Calculated properties

WC-type tantalum carbide by r²SCAN => volume 11 Å³ per atom [observed: TaC (Fm-3m): volume 11.04 Å³/atom (diffraction)]
hexagonal mercurous iodide [P6_3mc] by LDA (remark: doubtful: it includes the strain energy of another functional's geometry) => energy relative to the I4/mmm structure 286.2 meV/atom